{"compound": "K2N2F", "space_group": "C2/m", "method": "DFT-r2SCAN", "cell volume per atom [A^3/atom]": 18.3}
{"compound": "NbCdI4 (niobium cadmium iodide)", "space_group": "C2/m", "method": "HSE06+D3(BJ)", "remark": "doubtful: the cells may be in different spin or electronic states, so their differences needn't come from the stated change", "cell volume per atom [A^3/atom]": 31.0}
{"compound": "intermetallic TaV4Mo3", "space_group": "P4/mmm", "method": "DFT-PBEsol", "cell volume per atom [A^3/atom]": 14.3}
{"compound": "LaPtTe (lanthanum platinum telluride)", "space_group": "P-6m2", "method": "AM05+SOC", "cell volume per atom [A^3/atom]": 24.4}
{"compound": "Sr4Sb2O", "space_group": "I4mm", "system": "+2.4% biaxial strain in the (001) plane", "method": "PET-OMat-S+D3(BJ) (machine-learned potential)", "cell volume per atom [A^3/atom]": 31.0}
{"compound": "Cs2Sb2STe2Se", "space_group": "P1", "method": "r2SCAN+SOC", "cell volume per atom [A^3/atom]": 43.4}
{"compound": "intermetallic Au2Ag3", "space_group": "Immm", "method": "EAM (force field)", "cell volume per atom [A^3/atom]": 16.8}
{"compound": "4H-ZnS", "method": "BEEF-vdW", "cell volume per atom [A^3/atom]": 20.5, "measured": "volume 19.81 Å³/atom (4-layer polytype, diffraction)"}
{"compound": "Ca2PdH4 (calcium palladium hydride)", "space_group": "I4/mmm", "method": "DFT-PBEsol", "cell volume per atom [A^3/atom]": 11.9}
{"compound": "Sn3Ge2Si", "space_group": "I-4m2", "method": "r2SCAN+D3(BJ)", "cell volume per atom [A^3/atom]": 27.9}
{"compound": "Ti3Mo2Pt", "space_group": "P4/mmm", "method": "PET-OMat-S (machine-learned potential)", "cell volume per atom [A^3/atom]": 15.8}
{"compound": "In4Ga2N3As3", "space_group": "P3m1", "method": "DFT-PBEsol", "cell volume per atom [A^3/atom]": 19.6}
{"compound": "intermetallic DyPdBi", "space_group": "F-43m", "method": "DFT-HSE06", "remark": "not the ground state", "cell volume per atom [A^3/atom]": 24.9}
{"compound": "Sr2CaMoO6", "space_group": "C2/m", "method": "HISS", "cell volume per atom [A^3/atom]": 13.6, "measured": "Sr2CaMoO6 (P21/c): volume 13.79 Å³/atom (diffraction)"}
{"compound": "CdZnTe2 (cadmium zinc telluride)", "space_group": "Pmm2", "method": "MACE-MPA-0 (machine-learned potential)", "cell volume per atom [A^3/atom]": 33.2}
{"compound": "Si4Ge3C", "space_group": "P-43m", "method": "DFT-PBEsol", "cell volume per atom [A^3/atom]": 17.9}
{"compound": "K2MoO2S2", "space_group": "C2/c", "method": "DFT-HSE06", "cell volume per atom [A^3/atom]": 24.5}
{"compound": "intermetallic RbAu", "space_group": "Fm-3m", "method": "DFT-r2SCAN", "cell volume per atom [A^3/atom]": 42.2, "measured": "RbAu (Pm-3m): volume 34.41 Å³/atom (293 K, diffraction)"}
{"compound": "4H-Ge", "system": "biaxial ε_∥ = +3.6%, (11-20) plane", "method": "SCAN", "cell volume per atom [A^3/atom]": 24.3, "measured": "unstrained Ge (Fd-3m): volume 22.63 Å³/atom (diffraction)"}
{"compound": "Cs2PbCl4Br2", "space_group": "I4/mmm", "method": "DFT (LDA)", "cell volume per atom [A^3/atom]": 30.0}
{"compound": "intermetallic Ca3Ag2Cu", "space_group": "Cmmm", "method": "DFT-r2SCAN", "cell volume per atom [A^3/atom]": 24.0}
{"compound": "Sr2SeH2", "space_group": "I4/mmm", "method": "DFT-r2SCAN", "cell volume per atom [A^3/atom]": 20.3}
{"compound": "CdZn2Te3 (cadmium zinc telluride)", "space_group": "P3m1", "method": "DFT-PBEsol", "cell volume per atom [A^3/atom]": 29.9}
{"compound": "Ca2SeTe", "space_group": "R-3m", "method": "DFT-PBEsol", "cell volume per atom [A^3/atom]": 28.1}
{"compound": "BaScSiF", "space_group": "P4/nmm", "system": "biaxial ε_∥ = +0.75%, (100) plane", "method": "DFT-r2SCAN", "cell volume per atom [A^3/atom]": 25.5}
{"compound": "Zn7S5Te2", "space_group": "R3m", "method": "DFT-HSE06", "cell volume per atom [A^3/atom]": 22.4}
{"compound": "In2Al3N5 (indium aluminum nitride)", "space_group": "R3m", "method": "r2SCAN+D3(BJ)", "cell volume per atom [A^3/atom]": 12.3}
{"compound": "V6RhSi (vanadium rhodium silicide)", "space_group": "Pm-3", "method": "DFT-r2SCAN", "cell volume per atom [A^3/atom]": 13.1}
{"compound": "Al2ZrO5 (aluminum zirconium oxide)", "space_group": "Cmcm", "method": "OFR2", "cell volume per atom [A^3/atom]": 11.1}
{"compound": "Hf3Ru6InGa2", "space_group": "Immm", "method": "r2SCAN+SOC", "cell volume per atom [A^3/atom]": 15.6}
{"compound": "zircon ScVO4", "method": "DFT-r2SCAN", "cell volume per atom [A^3/atom]": 11.8, "measured": "volume 11.79 Å³/atom (296 K, diffraction)"}
{"compound": "Cs4GaI5", "space_group": "I4", "method": "DFT-r2SCAN", "cell volume per atom [A^3/atom]": 54.9}